Simulation summary

According to r2SCAN+rVV10, HfBe4C3 (space group R-3m) has an atomic volume of 8.2 Å3/atom.
At the GGA-PBE level, MgAuGa (space group P63/mmc, hexagonal) shows an atomic volume of 18.4 Å3/atom. Experimentally, MgAuGa (P-62m) has a volume of 17.62 Å³/atom (296 K, diffraction).
According to r2SCAN+U, VOBrF (space group P4mm, tetragonal) has an atomic volume of 19.3 Å3/atom.
According to r²SCAN, BaBiO3 (space group Imma) has an atomic volume of 16.6 Å3/atom. Measurements on BaBiO3 (C2/m) find a volume of 16.42 Å³/atom (diffraction).